DFT-LDA run on ordered Si0.5Sn0.5 (Amm2, orthorhombic) (remark: without LO-TO splitting) finished: highest zone-center phonon frequency = 401 cm⁻¹
r2SCAN+rVV10 run on V2Mn (I4/mmm) finished: density of states within about 0.2 eV of the Fermi level = 0.463 states/eV per atom, mean Fermi velocity = 5.152 10⁵ m/s
AM05 run on Pb2In2O5 (P4/mmm) finished: calculated smallest direct gap = 0.878 eV
PET-OMAD-S+D3(BJ) (machine-learned potential) run on TeSe2 (C2), -2.25% biaxial strain in the (010) plane, other dimensions held (remark: doubtful: it relaxed to a cell whose proportions differ from the given one's by over 8%) finished: energy relative to the unstrained cell = -5.218 meV/atom, mean in-plane stress, positive in tension = -2.615 GPa
DFT-LDA run on Sn2BiSbTe5 (R3m, rhombohedral) finished: formation energy = -0.2 eV per atom
BLYP run on Heusler TiCo2Sn finished: density of states within about 0.2 eV of the Fermi level = 0.315 states/eV per atom, mean Fermi velocity = 3.340 10⁵ m/s, spin polarisation near the Fermi level = 83.12 %, largest spin moment on one atom = 1.052 μB [observed: ordered moment = 1.03 μB (for Co, Moment per Co)]
AM05 run on RbLiMoO4 (I-4, tetragonal) finished: mean electron effective mass = 2.22 electron masses
DFT (r2SCAN) run on MoPt5 (Cmmm, orthorhombic) finished: lowest optical phonon at the zone centre (negative if imaginary) = 90.77 cm⁻¹